DFT results

With PBEsol, we obtain for rhombohedral manganese(II) selenide (R3̄m) a cell volume per atom of 18.6 Å³/atom. Experimentally, MnSe (P63mc) has a volume of 24.70 Å³/atom (diffraction).
With WC, we obtain for omega-titanium (+1% strain along the [0001] axis, no transverse cell relaxation) a Fermi-surface average of v_F of 2.204 10⁵ m/s.
Calculations on tetragonal Co₅Ir (P4/mmm) with r2SCAN yield an electronic density of states near the Fermi level (within about 0.2 eV) of 0.850 states/eV per atom, a spin polarization near E_F of -56.13 % and a maximum atom-resolved spin moment of 1.980 μB.
With EAM (force field), we obtain for tetragonal Cu₃CoPtNi (P4mm) (remark: doubtful: it relaxed to a cell whose proportions differ from the given one's by over 8%) a cell volume per atom of 11.8 Å³/atom.